First-principles data

1. Al$_3$In$_2$As$_3$Sb$_2$ [R3m]: r2SCAN (remark: without LO-TO splitting) highest phonon wavenumber at q = 0 (without LO–TO splitting) 353 cm⁻¹
2. BaZrO3 [I4/mcm], +1.5% biaxial strain in the (001) plane: r²SCAN-L (remark: doubtful) volume 15.2 A^3/atom; vs experiment: unstrained BaZrO3 (Pm-3m): volume 14.73 Å³/atom (diffraction)
3. MgBaO$_2$ [Pnma]: HSE06 theoretical VBM–CBM gap 4.78 eV
4. NbTa$_2$VC$_4$ [P4/mmm]: SevenNet-l3i5 (machine-learned potential) bulk modulus B 337 GPa
5. ZnBa$_2$SbO$_6$ [Fm$\bar{3}$m]: vdW-DF2 average DOS within approximately ±0.2 eV of the Fermi level 0.929 states/eV per atom, modulus of rigidity (Hill average) 33.50 GPa, polycrystalline Young's modulus (Hill) 90.46 GPa, c$_{11}$ 122.1 GPa, c$_{12}$ 89.87 GPa, c$_{44}$ 54.43 GPa
6. Y$_6$AsPSe$_4$ [C2/m]: HSE12s theoretical VBM–CBM gap 0.00 eV
7. ZrAl2Mn3 [P4/mmm]: rev-vdW-DF2+SOC average DOS within approximately ±0.2 eV of the Fermi level 1.034 states/eV per atom, maximum absolute site-resolved orbital moment m$_{orb}$ 0.026 Bohr magnetons
8. La2Rh3Zn [R-3m]: PBEsol average DOS within approximately ±0.2 eV of the Fermi level 0.507 states/eV per atom, modulus of rigidity (Hill average) 38.97 GPa, polycrystalline Young's modulus (Hill) 106.1 GPa, c$_{11}$ 189.2 GPa, c$_{12}$ 74.00 GPa, c$_{13}$ 102.0 GPa
9. RuFeMn$_4$Ti$_6$ [I4/mmm]: PBEsol average DOS within approximately ±0.4 eV of the Fermi level 0.888 states/eV per atom, spin polarisation near the Fermi level -29.15 %, modulus of rigidity (Hill average) 79.16 GPa, polycrystalline Young's modulus (Hill) 208.8 GPa, largest normal-mode wavenumber at the simulation cell's Brillouin-zone center 328.0 cm⁻¹, largest single-site spin moment (m$_{max}$) 0.730 Bohr magnetons
10. NaLiBe2Sb2 [P-3m1]: optB86b-vdW m$_h$* (harmonic average over directions) 0.299 m₀
11. HgAg$_2$Cl$_2$Br$_2$ [C2], +2.25% [001]/[010] shear strain: evGW@r²SCAN theoretical VBM–CBM gap 3.59 eV
12. SnTiHf$_2$S$_4$Se$_4$ [C2/m]: optB88-vdW average DOS within approximately ±0.4 eV of the Fermi level 0.178 states/eV per atom
13. Zr$_2$TiSi$_2$ [P4/mbm]: r2SCAN ΔE$_f$ -0.90 eV atom⁻¹
14. Al$_2$In$_2$PSb$_3$ [Pmm2]: PBE0 theoretical minimum direct band gap 1.597 eV
15. SnIrHfLi [F$\bar{4}$3m]: r2SCAN static dielectric constant ε$_0$ 25.4
16. CaCdZnTe2Se [C2]: r2SCAN static dielectric constant ε$_0$ 9.4